Calculated properties

1. A15 GaMo₃, (001) plane strained biaxially by +1%: DFT-PBE volume per atom 15.5 Å3/atom [experiment: unstrained GaMo3 (Pm-3n): volume = 15.05 Å³/atom (2 K, diffraction)]
2. InAlN2 (Cm), +1.2% biaxial strain in the (100) plane: PET-OMAD-S (machine-learned potential) volume per atom 13.0 Å3/atom
3. GeSi₃ (R3m), (0001) plane strained biaxially by -2.4%: Tersoff (force field) volume per atom 19.9 Å3/atom
4. elemental sulfur (S) (Pm3̄m): PET-OMAD-S (machine-learned potential) volume per atom 16.2 Å3/atom [experiment: S (Fddd): volume = 25.76 Å³/atom (298 K, diffraction)]